Calculated properties

Within r2SCAN, HfZrTiN3 (P2/m) is found to have a V/N of 11.1 Å³/atom.

Pb2MgSe3 (Immm) (biaxially strained by +3% in the (001) plane) was studied in PBEsol, where its V/N equals 26.8 Å³/atom.

K2PtF6 (P-3m1) was studied in PBEsol, where its V/N equals 14.8 Å³/atom. Measurements on it find a volume of 14.81 Å³/atom (diffraction).

WPt2Se3Te3 (Cm) (at a pressure of 4 GPa) was studied in rVV10, where its V/N equals 23.3 Å³/atom.

CsGeBiI6 (P-31c) was studied in MACE-MPA-0 (machine-learned potential), where its V/N equals 53.3 Å³/atom.

Ru2NiSnSi2 (P4/mmm) was studied in HSE06, where its V/N equals 13.3 Å³/atom.

Within PBEsol, TiCoSi (F-43m) is found to have a V/N of 13.9 Å³/atom.

Within HSE06, Ni2Ag2In5Bi (P3m1) (biaxially strained by +1.5% in the (0001) plane) is found to have a V/N of 21.4 Å³/atom.